DFT results

PbHfO3 (R-3), (11-20) surface, 11.0 Å film by r2SCAN -> calculated band-gap energy 3.9 eV; vs measured: bulk PbHfO3 (perovskite, Pbam): band gap 3.4 eV (optical measurement)
Sc2BiSbTe6 (Pm, monoclinic) by r²SCAN+rVV10 -> calculated band-gap energy 0.8 eV
niobium nitride (Pm-3m, cubic) by rev-vdW-DF2 -> calculated band-gap energy 0.0 eV; vs measured: NbN (phase not stated): band gap 0 eV (a metal, no gap)
AgCd2AlSe4(100) surface (I-42m, tetragonal), 12.0 Å film by HSE06 -> calculated band-gap energy 1.8 eV
Ag2Al (P4/nmm, tetragonal) by r²SCAN+SOC -> calculated band-gap energy 0.0 eV
Zr2RhAu6 (C2/m) by HSE12s -> calculated band-gap energy 0.0 eV
Pd2NiGe4(11-20) surface (R-3m, rhombohedral), 9.6 Å film by HSE12s -> calculated band-gap energy 0.0 eV
silver tantalate(100) surface (P4/mbm, tetragonal), 5.5 Å film by LDA -> calculated band-gap energy 2.2 eV
CdHgZn3Te5(010) surface (Cm, monoclinic), 8.8 Å film by HSE12s -> calculated band-gap energy 2.2 eV
Cd3MgS4 (Cm) by evGW0@PBEsol -> calculated band-gap energy 2.3 eV
CrIr5, (10-10) film, about 12 Å thick ({11-20} on the underlying hexagonal axes), with Co for the outermost Ir by r2SCAN -> calculated band-gap energy 0.0 eV
Mn2AlSi(110) surface (P4/mmm, tetragonal), 8.1 Å film by r²SCAN+rVV10 -> calculated band-gap energy 0.0 eV